Computed values

formula  space group  system  theory  remark  result  measured
rhombohedral OsRe$_4$Ta$_4$Ti  R$\bar{3}$m, No. 166  (10$\bar{1}$0) slab  DFT (r2SCAN)  -  γ$_{surf}$ 3.61 J/m²  -
Chevrel-phase Mo$_3$Se$_4$  -  -  DFT (r2SCAN)  -  formation enthalpy -0.61 eV atom⁻¹  -
tetragonal AsNbSi  P4/nmm, No. 129  -  DFT (PBEsol)  -  compression modulus 167 GPa  -
rhombohedral CdNiO$_8$Pd$_3$  R$\bar{3}$m, No. 166  -  r2SCAN+U  -  formation enthalpy -0.79 eV atom⁻¹  -
hexagonal Cs$_3$Gd$_2$I$_9$  P6$_3$/mmc, No. 194  -  hybrid DFT (HSE06)  -  calculated minimum direct band gap 3.41 eV  -
Ga31SbAs8P24  R3m  (01-12) surface  DFT (r2SCAN)  -  γ$_{surf}$ 0.73 J/m²  -
trigonal CdHfO$_8$Rb$_4$Y$_2$  P312, No. 149  -  r2SCAN+rVV10  -  average volume per atom 16.1 A^3/atom  -
CaMg3Be4Si8P16  P1  -  LAK  -  average volume per atom 19.4 A^3/atom  -
Sr7Pb2Ta2N6  C2/c  -  hybrid DFT (HSE06)  -  calculated VBM–CBM gap 0.00 eV  -
weberite-type Cd$_2$O$_7$Sb$_2$  -  -  the study of doping limits (r2SCAN+rVV10, against HSE06's band edges)  -  VBM-referenced Fermi energy at the hole-doping limit 0.96 eV; n-type doping limit below the conduction band minimum -1.41 eV  -
cubic Be$_2$C  Fm$\bar{3}$m, No. 225  H interstitial (H$_\text{i}$)  r2SCAN+rVV10, against HSE06's band edges  -  donor depth below E$_c$ 0.39 eV; acceptor energy level E$_A$ measured from the top of the valence band 1.52 eV; distance of the deepest charge transition level from the closer band edge 0.39 eV; formation energy of H_i⁺ at the VBM 2.14 eV  -
Zr4MoRuC2N2  Pmma  (001) surface  DFT (r2SCAN)  -  workfunction 2.02 eV  -
monoclinic GdNaNi$_{12}$O$_{32}$Zn$_6$  Cm, No. 8  -  r2SCAN+U  the magnetic order is undecided  largest atomic magnetic moment 6.77 μB  -
tetragonal CoSi$_2$TcTh  I$\bar{4}$m2, No. 119  (001) slab, spin-restricted  DFT (r2SCAN)  -  γ$_{surf}$ 1.63 J/m²  -
rhombohedral B$_2$S$_4$Sr  R$\bar{3}$, No. 148  -  DFT (r2SCAN)  -  average volume per atom 22.6 A^3/atom  volume = 21.93 Å³/atom (diffraction)
trigonal CaMg$_4$N$_4$Zn  P$\bar{3}$1m, No. 162  -  DFT (r2SCAN)  -  shear modulus of elasticity 54 GPa; Young's modulus E 139 GPa  -
orthorhombic AgHf  Cmcm, No. 63  -  DFT (r2SCAN)  -  formation enthalpy 0.10 eV atom⁻¹  -
monoclinic BaIr$_2$O$_6$  P2$_1$/m, No. 11  -  DFT (r2SCAN)  the magnetic order is undecided  largest atomic magnetic moment 0.32 μB; magnetization 0.00 T; unsigned degree of spin polarisation at E$_F$ 0.00 %  -
triclinic AlIn$_{11}$MnSb$_{24}$Sn$_6$Zn$_5$  P1, No. 1  -  r2SCAN+rVV10  -  average volume per atom 32.7 A^3/atom  -
tetragonal Nb$_2$O$_3$Ta  P4/mmm, No. 123  -  DFT (PBEsol)  -  average volume per atom 12.3 A^3/atom  -
orthorhombic Al$_2$CaO$_6$Th  Pmn2$_1$, No. 31  -  DFT (r2SCAN)  -  formation enthalpy -3.56 eV atom⁻¹  -
orthorhombic Co$_2$RhW  Cmcm, No. 63  (010) slab  DFT (r2SCAN)  -  workfunction 4.82 eV  -
Sr2SnGe3(PO4)6  Cc  -  r2SCANh  -  average volume per atom 12.3 A^3/atom  -
orthorhombic CaMn$_3$O$_8$Si$_2$  Pmn2$_1$, No. 31  -  r2SCAN+U  -  density 3.77 g cm⁻³; ΔE vs. competing phases 3 meV/atom  -